First-principles data

Compound, Space group, System, Theory, Remark, Average volume per atom [Å3/atom], observed
24R-carborundum, R3m, -, non-SCC DFTB (tight binding), -, 10.5, "volume 10.37 Å³/atom (24-layer polytype, diffraction)"
gold, Fm-3m, -, r²SCAN, -, 17.6, volume 16.96 Å³/atom (diffraction)
Hf2VCN2, Immm, ε_biax = -1.2% in the (001) plane, GGA-PBE, doubtful, 10.9, -
LuCo2SnGe, I4mm, -, PET-OMat-S (machine-learned potential), -, 17.3, -
VW3, Cmmm, +1% biaxial strain in the (001) plane, GGA-PBEsol, -, 15.2, -
Sr2TiRuO6, I4/m, -2.4% biaxial strain in the (100) plane, MACE-MPA-0 (machine-learned potential), -, 12.2, -
Mo2Co2NiSi4, P3m1, -, GGA-PBE, -, 13.9, -
Cd4ZnTe5, Imm2, -3% biaxial strain in the (001) plane, GGA-PBE, -, 33.9, -
InNaS, P4/mmm, -, SevenNet-0 (machine-learned potential), -, 28.3, -
Fe2IrPd, P4/mmm, ε_biax = +0.8% in the (001) plane, GGA-PBE, -, 13.7, -
černýite (CCdTS), -, -, GGA-PBEsol, -, 20.8, -
ordered In0.6Ga0.4P, R3m, ε_biax = -4.5% in the (0001) plane, GFN1-xTB (tight binding), -, 23.1, -
ordered Sn0.375Ge0.625, P-43m, -, LDA, -, 26.7, -
wurtzite MgTe, P63mc, started as wurtzite, GGA-PBE, -, 34.5, volume 32.42 Å³/atom (diffraction)
CoNiSi2, Pmc2_1, -, MACE-MPA-0 (machine-learned potential), -, 11.9, -
TiS, F-43m, -, MACE-MPA-0 (machine-learned potential), -, 19.9, TiS (R-3m): volume 14.86 Å³/atom (diffraction)